First-principles data

DFT (r2SCAN) gives GeSi$_3$C$_3$Sn (R3m) (remark: doubtful: it includes the strain energy of another functional's geometry) a ΔE$_f$ of 0.3 eV atom⁻¹.

PET-OMAD-S+D3(BJ) (machine-learned potential) gives a freestanding sheet of TlGaGe$_2$Te$_2$ (R3m) (1-layer slab) a ΔE$_f$ of 0.0 eV atom⁻¹.

DFT (PBEsol) predicts that a freestanding sheet of AlGa$_7$Te$_2$Se$_2$S$_4$ (remark: doubtful: it includes the strain energy of another functional's geometry) has a ΔE$_f$ of -0.5 eV atom⁻¹.

MACE-MPA-0 (machine-learned potential) gives BaAg$_2$GeSe$_4$ (I222) a ΔE$_f$ of -0.7 eV atom⁻¹.

PET-MAD-S 1.6 (machine-learned potential) gives Pb2SnS2Te (P3m1) a ΔE$_f$ of -0.5 eV atom⁻¹.

PET-OMat-S (machine-learned potential) gives Ga3PN2 (Cmc21) a ΔE$_f$ of -0.4 eV atom⁻¹.

As measured, CuInSe2 (I-42d) has a formation enthalpy of -200 kJ/mol. PET-OMat-S (machine-learned potential) gives chalcopyrite copper indium diselenide (I-42d) a ΔE$_f$ of -0.4 eV atom⁻¹.

DFT (PBE) gives SnPbSeS (I-4m2) (remark: doubtful: it includes the strain energy of another functional's geometry) a ΔE$_f$ of -0.5 eV atom⁻¹.

revPBE predicts that Cs$_3$RbO$_4$ (C2) (remark: doubtful: it includes the strain energy of another functional's geometry) has a ΔE$_f$ of -0.8 eV atom⁻¹.

PBE+D3 predicts that MgCdZn$_2$S$_4$ (R3m) (remark: doubtful: it includes the strain energy of another functional's geometry) has a ΔE$_f$ of -1.0 eV atom⁻¹.

As measured, BiOCl (P4/nmm) has a formation enthalpy of -369 kJ/mol (tetragonal). MACE-MPA-0+D3(BJ) (machine-learned potential) predicts that tetragonal bismuth chloride oxide (P4/nmm) has a ΔE$_f$ of -1.6 eV atom⁻¹.

DFT (PBEsol) predicts that TaVH (Cm) has a ΔE$_f$ of -0.1 eV atom⁻¹.

When Mg2Y (P63/mmc) is measured, the formation enthalpy is -42.61 kJ/mol (calorimetry). DFT (PBEsol) gives C14 Mg$_2$Y (P6$_3$/mmc) a ΔE$_f$ of -0.1 eV atom⁻¹.

WC predicts that niobium monosulfide (P-6m2) (remark: doubtful: it includes the strain energy of another functional's geometry) has a ΔE$_f$ of -1.1 eV atom⁻¹.

DFT (PBEsol) gives TiGeO4 (I41/a) a ΔE$_f$ of -2.4 eV atom⁻¹.

In experiments on SiC (P63mc), the formation enthalpy is -66.6 kJ/mol (4H). PET-OMAD-S (machine-learned potential) gives 4H-silicon carbide a ΔE$_f$ of -0.3 eV atom⁻¹.

DFT (r2SCAN) gives Sr$_2$HfSnO$_6$ (I4/m) a ΔE$_f$ of -3.1 eV atom⁻¹.

Experimentally, PdS2 (Pbca) has a formation enthalpy of -19.4 kcal/mol (298 K). DFT (LDA) gives palladium disulfide (Pbca) a ΔE$_f$ of -0.4 eV atom⁻¹.

DFT (PBE) predicts that LiGaSe2 (R3m) has a ΔE$_f$ of -0.8 eV atom⁻¹.

DFT (PBE) gives monoclinic InGaO$_3$ (C2/m) a ΔE$_f$ of -1.7 eV atom⁻¹.

SevenNet-0 (machine-learned potential) gives Mn$_3$Ti$_2$NbP$_6$ (P-31m) a ΔE$_f$ of -0.8 eV atom⁻¹.

As measured, RuTi (Pm-3m) has a formation enthalpy of -0.798 eV per atom (by calorimetry). DFT (PBEsol) gives CsCl-type RuTi a ΔE$_f$ of -0.7 eV atom⁻¹.

DFT (r2SCAN) predicts that HZO (P2$_1$/m) (remark: doubtful: it includes the strain energy of another functional's geometry) has a ΔE$_f$ of -3.8 eV atom⁻¹.

vdW-DF-cx gives MgTaNbO$_6$ (P-42$_1$m) (remark: doubtful: it includes the strain energy of another functional's geometry) a ΔE$_f$ of -3.0 eV atom⁻¹.